As measured, CuGaO2 (rhombohedral delafossite, R-3m) has a highest zone-centre phonon of 729 cm⁻¹ (Raman spectroscopy). We ran PET-OMAD-S (machine-learned potential) on 2H delafossite copper gallium oxide (remark: without LO-TO splitting) and found that its top zone-centre optical mode is 744 cm^-1.